Calculated properties

AM05 gives orthorhombic Cs<sub>3</sub>ReO<sub>4</sub> in Imm2 a calculated band gap of 1.63 eV. SevenNet-0 (machine-learned potential) gives hexagonal Gd<sub>3</sub>Pt<sub>2</sub>In<sub>3</sub> in P-62m (remark: without LO-TO splitting) a top optical phonon of 131 cm-1. SevenNet-0 (machine-learned potential) predicts that scheelite-type yttrium orthovanadate in I4<sub>1</sub>/a (under uniaxial strain of -1.5% in the [001] direction) has a volume of 12.2 Å³/atom. In the lab, unstrained YVO4 (I41/amd) shows a volume of 13.28 Å³/atom (diffraction). rev-vdW-DF2 gives monoclinic MgSn<sub>2</sub>I<sub>6</sub> in C2/m a volume of 39.0 Å³/atom. hybrid DFT (HSE06) predicts that infinite-layer YNiO<sub>2</sub> has a density of states within about 0.2 eV of the Fermi level of 0.084 states/eV per atom and a spin polarisation near the Fermi level of 60.82 %. DFT (r2SCAN) gives tetragonal copper aluminum oxide (CuAlO<sub>2</sub>) in I-42d a density of states within about 0.2 eV of the Fermi level of 0.431 states/eV per atom. PBEsol+DMFT predicts that Sc4IrCoPt2 in R-3m (on the lattice of Sc4IrCoNi2) has a largest lasting moment of a d shell in the paramagnet of 0.573 μB, a largest instantaneous moment of a d shell of 1.473 μB and a mass enhancement of the quasiparticles of 1.431. PET-MAD-S 1.6 (machine-learned potential) gives LiCu2SbS4 in I-42m a shear modulus (Hill average) of 23.42 GPa, a Young's modulus (Hill average) of 61.75 GPa, an elastic constant C11 of 72.81 GPa, an elastic constant C12 of 45.41 GPa, an elastic constant C13 of 48.66 GPa and an elastic constant C33 of 80.54 GPa. DFT (PBEsol) predicts that tetragonal Co<sub>2</sub>AuSn in P4/mmm (-2% (100) biaxial strain) has a lattice constant c of 3.450 Å, a density of 13.11 g/cm³, a mean distance to the nearest neighbour of 2.608 Å, a shortest distance from Au to its first shell of neighbours of 2.608 Å, a longest distance from Au to its first shell of neighbours of 2.822 Å and a strain normal to the (100) plane of 1.847 %. vdW-DF-cx gives hexagonal ZrNi<sub>2</sub>Sn in P6<sub>3</sub>/mmc (constrained to the ZrNi<sub>2</sub>Ge lattice) a density of states within about 0.2 eV of the Fermi level of 0.724 states/eV per atom. CHGNet 0.3.0 (machine-learned potential) predicts that rhombohedral CoIn<sub>2</sub>PbO<sub>6</sub> in R3 has a lowest optical phonon at the zone centre (negative if imaginary) of 85.56 cm⁻¹. hybrid DFT (HSE06) gives rhombohedral In<sub>2</sub>Al<sub>5</sub>As<sub>4</sub>Sb<sub>3</sub> in R3m a calculated band gap of 0.38 eV. DFT (r2SCAN) predicts that tetragonal lithium cyanamide (Li<sub>2</sub>CN<sub>2</sub>) in I4/mmm (-1% (001) biaxial strain) has a calculated smallest direct gap of 4.114 eV. HISS gives tetragonal CoPd<sub>3</sub> in I4/mmm a density of states within about 0.2 eV of the Fermi level of 0.345 states/eV per atom, a spin polarisation near the Fermi level of -37.50 % and a largest spin moment on one atom of 2.710 μB. Experiment gives CoPd3 (phase not stated) an ordered moment of 2 μB (for Co, neutron diffraction). DFT (PBEsol) gives orthorhombic ScFeC<sub>2</sub> in Amm2 (constrained to the ErFeC<sub>2</sub> lattice) a bulk modulus of 120 GPa. DFT (PBEsol) predicts that tetragonal ordered Ba<sub>0.5</sub>Sr<sub>0.5</sub>MgSi in P4mm (under uniaxial strain of -3.6% in the [100] direction) has a volume of 25.8 Å³/atom.